DFT results

When ordered ZnTe0.6Se0.4 (space group P-4m2, tetragonal) is calculated with r2SCAN+rVV10, the calculated electronic band gap is 1.09 eV.
We ran G0W0 with spin-orbit coupling on wurtz-stannite Ag2CdSiS4 and found that its calculated electronic band gap is 2.39 eV. Experiment gives it a band gap of 2.56 eV (powder, diffuse reflectance).
We ran HSE06 hybrid DFT on PbGe2O6 (space group P-31m, trigonal) and found that its calculated electronic band gap is 1.65 eV.
We ran r2SCAN+rVV10 on AgCu2PO4 (space group P-42c) and found that its calculated electronic band gap is 0.16 eV.
We ran HSE06 hybrid DFT on CuFeO(AsO4) (space group C2/c, monoclinic) and found that its calculated electronic band gap is 3.37 eV.
We ran HSE06 hybrid DFT on ordered Cs0.8Rb0.2Au (space group Cmcm, orthorhombic) and found that its calculated electronic band gap is 0.35 eV.
When Cd4TeSeS2 (space group I-42m) is calculated with HSE06 hybrid DFT, the calculated electronic band gap is 1.59 eV.
We ran r2SCAN meta-GGA on BaCo2Sn2N (barium cobalt tin nitride) (space group I4/mmm, tetragonal) and found that its calculated electronic band gap is 0.00 eV.
We ran r2SCAN meta-GGA on Sr2YSnN3 (strontium yttrium tin nitride) (space group C2/m, monoclinic) and found that its calculated electronic band gap is 1.20 eV.
When ScIrO4 (space group I41md) is calculated with HSE06 hybrid DFT, the calculated electronic band gap is 0.85 eV.
When ordered Cs2Te0.5S2.5 (space group P21/m, monoclinic) is calculated with HSE06 hybrid DFT, the calculated electronic band gap is 2.40 eV.
When MgSn18S41 (magnesium tin sulfide) (space group P1, triclinic) is calculated with HSE06 hybrid DFT, the calculated electronic band gap is 1.76 eV.